Simulation summary

Calculations on orthorhombic Al2 As1 O8 P1 (space group P222, orthorhombic) with revPBE+D3(BJ) yield a calculated widest band gap in the vicinity of the Fermi level of 3.651 eV and a calculated ε(lowest unoccupied) − ε(highest occupied) of 3.651 eV. With DFT (r2SCAN), we obtain for the (001) face of rock-salt ScN (space group Fm3̄m, cubic) (11.3 Å thick film) an ionization potential (IP) of 3.67 eV. Calculations on a (0001) film of Nb1 Si2 (roughly 13 Å in thickness, outermost Nb sites occupied by Hf) with DFT (LDA) yield a density of states N(E) averaged over approximately E_F ± 0.2 eV of 0.576 states/eV per atom. With r²SCAN+rVV10, we obtain for the (110) face of tetragonal N1 Nb1 (space group I4₁md, tetragonal) (7.2 Å thick film) (remark: doubtful: it includes the strain energy of another functional's geometry) an E_surf of 3.30 J/m^2. Calculations on monoclinic HfO₂ with DFT (PBE) yield a calculated smallest direct gap of 4.082 eV. In experiments on it, the smallest direct gap is 5.61 eV (monoclinic, powder, 300 K, diffuse reflectance). With DFT (PBEsol), we obtain for the point defect Cu_Mg in rhombohedral Ca1 Mg1 S2 (space group R3̄m, rhombohedral) (substitution level 1/7) a calculated widest band gap in the vicinity of the Fermi level of 2.172 eV and a calculated ε(lowest unoccupied) − ε(highest occupied) of 0.000 eV. With MACE-MPA-0 (machine-learned potential), we obtain for the point defect Zr_In in tetragonal F2 H1 In1 (space group P4/mmm, tetragonal) (substitution level 1/8) a ΔE_sub of -6.36 eV. Calculations on monoclinic Pt7 Si8 Ti1 (space group Pm, monoclinic) with SCAN yield a density of states N(E) averaged over approximately E_F ± 0.4 eV of 0.347 states/eV per atom. With DFT (PBE), we obtain for the point defect As_O (site 1 of 5) in tetragonal O6 Pb2 Ti1 V1 (space group P4/mmm, tetragonal) (16.7% As doping) a density of states N(E) averaged over approximately E_F ± 0.4 eV of 0.232 states/eV per atom. With mBJ, we obtain for the point defect Nb_Zr in monoclinic ZrO₂ (12.5% Nb doping) a M_tot per cell of 1 Bohr magnetons and a highest spin magnetic moment among all atomic sites of 0.881 Bohr magnetons. Calculations on monoclinic Ga1 In1 O14 Sc2 Si4 (space group C2, monoclinic) with SevenNet-l3i5 (machine-learned potential) yield a polycrystalline shear modulus in the Voigt-Reuss-Hill approximation of 63.00 GPa, an E_VRH of 166.1 GPa, an ω_max(Γ) of the simulation cell of 1108 cm-1 and an E_mix (ref. ScInSi₂O₇ and ScGaSi₂O₇, both C2) of 7.231 meV atom⁻¹. With DFT (LDA), we obtain for the (112̄0) face of hexagonal S2 Sc1 Tl1 (space group P6₃/mmc, hexagonal) (3.7 Å thick film) (remark: doubtful: it includes the strain energy of another functional's geometry) an E_surf of 0.57 J/m^2. With DFT (PBEsol), we obtain for a (001) film of Ba2 O4 Sn1 (around 13 Å in thickness) a cell parameter a of 4.163 Å, a mean nearest-neighbour (NN) spacing of 2.257 Å and a distance between the outermost atomic planes of 10.75 Å. With DFT (PBE), we obtain for the (10-10) surface of ZrN (space group P63/mmc) (8.3 Å film) a density of states N(E) averaged over approximately E_F ± 0.2 eV of 0.387 states/eV per atom. Calculations on a sheet of Mn2P2SeS5 with SevenNet-l3i5 (machine-learned potential) (remark: not the ground state; doubtful: the cell and its end members may not have kept one structure) yield an alloy formation energy referenced to the corresponding MnPSe₃ and MnPS₃ sheets of 4.592 meV atom⁻¹. Calculations on the (100) face of tetragonal C2 Hf1 Zr1 (space group P4/nmm, tetragonal) (4.9 Å thick film) with DFT (PBE) yield a vacuum work function of 3.57 eV.